First-principles data

We ran HSEsol on Rb2CuCl3 (Pnma) and found that its calculated minimum direct energy gap is 3.82 eV, its mass density is 3.39 g/cc and its decomposition energy (negative if stable) is -13 meV per atom. We ran HSE06 hybrid DFT on Na2Lu5Au3O10 (R-3m) and found that its calculated minimum direct energy gap is 3.60 eV. We ran r2SCANh on BaTeO3 (P2_1/m) and found that its calculated minimum direct energy gap is 3.88 eV, its mass density is 5.57 g/cc and its decomposition energy (negative if stable) is -30 meV per atom. When it is measured, the smallest direct gap is 3.8 eV (powder, diffuse reflectance). We ran HSE06 hybrid DFT on KSrP (F-43m) and found that its calculated minimum direct energy gap is 2.24 eV. When YHBr2 (P6_3/mmc) is calculated with HSE06+D3, the calculated minimum direct energy gap is 4.61 eV, the mass density is 4.90 g/cc and the decomposition energy (negative if stable) is -60 meV per atom. We ran HSE06 hybrid DFT on Cs4Pb4Sn5 (I4mm) and found that its calculated minimum direct energy gap is 1.58 eV. We ran r2SCAN+U on BeMnSiO4 (Pc) and found that its calculated minimum direct energy gap is 4.28 eV. We ran r2SCAN+U on Na3Mn2Sb3O12 (P2) and found that its calculated minimum direct energy gap is 1.52 eV. We ran HSE06 hybrid DFT on TlV2F7 (P-1) and found that its calculated minimum direct energy gap is 2.15 eV. When Sr5Cr4O9 (Immm) is calculated with r2SCAN meta-GGA, the calculated minimum direct energy gap is 0.64 eV. We ran HSE06 hybrid DFT on WTe2Cl4 (Cm) and found that its calculated minimum direct energy gap is 1.17 eV. When As2Se2S (Cm) is calculated with HSE06 hybrid DFT, the calculated minimum direct energy gap is 0.63 eV. We ran r2SCAN meta-GGA on CaGeF6 (Fm-3m) and found that its calculated minimum direct energy gap is 7.37 eV. When Li2MgI4 (I-42m) is calculated with HSE06 hybrid DFT, the calculated minimum direct energy gap is 4.97 eV. We ran HSE06 hybrid DFT on Cs2GeI6 (Fm-3m) and found that its calculated minimum direct energy gap is 0.60 eV, its mass density is 4.47 g/cc and its decomposition energy (negative if stable) is 70 meV per atom. When NaSiBO4 (Pca2_1) is calculated with r2SCAN meta-GGA, the calculated minimum direct energy gap is 6.46 eV.